- Ni4PbO8 (R-3m, rhombohedral): r²SCAN net magnetization 0.2 μB per atom
- YMoSe3 (P3m1, trigonal), +1.5% uniaxial strain along [11-20], other dimensions held: PBE+D3(BJ) net magnetization 0.3 μB per atom
- L12 Fe3Pt (Pm-3m, cubic): WC net magnetization 2.1 μB per atom; vs experiment: saturation moment per atom 2.15 μB
- K2NaMoF6 (Fm-3m): PBE net magnetization 0.3 μB per atom
- NaLaVO4 (I4mm), +3.6% shear strain between [001] and [100]: PBE net magnetization 0.1 μB per atom
- manganese monotelluride (Cmcm, orthorhombic), -1.2% uniaxial strain along [010]: PBEsol net magnetization 0.0 μB per atom
- Co2AgCu (P-6m2, hexagonal): WC net magnetization 0.9 μB per atom
- Na2NiSi2O6 (Fdd2, orthorhombic): r²SCAN net magnetization 0.2 μB per atom
- MnFe2 (Fmmm, orthorhombic): PBE net magnetization 1.7 μB per atom
- Sr2HfFeO6 (Fm-3m): PBE net magnetization 0.2 μB per atom
- HfZr2VN4 (Pmm2, orthorhombic), on the lattice of HfZr2TiN4: LDA net magnetization 0.1 μB per atom
- MnVP2O8 (P2_1/m, monoclinic): PBE+U net magnetization 0.5 μB per atom
- Sr6Co3NiO12 (P1, triclinic): r²SCAN net magnetization 0.3 μB per atom
- NbNi9Al2 (P4/mmm, tetragonal): PBE net magnetization 0.0 μB per atom
- manganous bromide, 2D sheet, on the lattice of FeBr2: PBEsol net magnetization 1.7 μB per atom
- TbCuIn (P-62m), -0.75% biaxial strain in the (0001) plane: PBEsol net magnetization 2.0 μB per atom
- RuCo3 (Cmmm, orthorhombic): WC net magnetization 1.1 μB per atom
- Cd2Cr2MnO8 (Cm, monoclinic): PBE+U net magnetization 0.5 μB per atom
- PtAgRu4 (P4/mmm, tetragonal): LDA net magnetization 0.0 μB per atom
- Mg4VN4 (P-43m, cubic): r2SCAN+rVV10 net magnetization 0.1 μB per atom
- LiCrAsCl (P3m1, trigonal): PBEsol+U net magnetization 0.8 μB per atom
- TiCu3O4 (P2/m, monoclinic): LAK net magnetization 0.1 μB per atom
- RuCoSnAl (P4mm), +2% biaxial strain in the (001) plane, other dimensions held: PBE net magnetization 0.1 μB per atom
- NbTi3O8 (C222, orthorhombic), +4.5% shear strain between [100] and [010]: PBE net magnetization 0.0 μB per atom